Computed values

Task: estimate the AM05 result for RhLaGe3 in I4mm, tetragonal (-2.4% biaxial strain in the (110) plane).
Answer: electronic density of states near the Fermi level (within about 0.2 eV) 0.354 states/eV per atom

Q: What does r²SCAN give for InBAsSb in Pmm2, orthorhombic (at 1.5 GPa)?
A: The longest In–X distance (X = first-shell neighbor) is 2.898 Å and the volumetric strain is -2.179 %.

Task: estimate the MACE-MPA-0 (machine-learned potential) result for GaInAl2S6 in P-6m2, hexagonal (remark: without LO-TO splitting).
Answer: highest optical phonon frequency at Γ 459 cm⁻¹

Task: estimate the PBE result for beryllium sulfate (BeSO4) in F-43m, cubic.
Answer: V/N 15 Å³ per atom
Experiment gives BeSO4 (I-4) a volume of 11.59 Å³/atom (diffraction).

Q: What does PBE give for copper metavanadate (CuV2O6) in P-1, triclinic (+1.5% biaxial strain in the (010) plane)?
A: The largest on-site spin moment is 0.677 μB.
Measurements on unstrained CuV2O6 (triclinic, P-1) find an ordered moment of 0.7 μB (for Cu, 0 K, powder neutron diffraction with NMR extrapolation).

Q: What does vdW-DF2 give for ordered Zr0.5Ti0.5N in P4/mmm, tetragonal (+2.25% biaxial strain in the (100) plane, other dimensions held)?
A: The electronic density of states near the Fermi level (within about 0.2 eV) is 0.461 states/eV per atom and the average Fermi velocity is 6.607 10⁵ m/s.

Task: estimate the PBE result for NiRb2Te2 in Immm, orthorhombic (+1% uniaxial strain along [010]).
Answer: lowest Γ-point phonon frequency excluding acoustic modes (imaginary reported as negative) 38.68 cm⁻¹

Q: What does r²SCAN give for ordered Hf0.5Zr0.5O2 in P-4m2, tetragonal (+2.4% biaxial strain in the (001) plane, other dimensions held)?
A: The computed minimum direct band gap is 4.521 eV.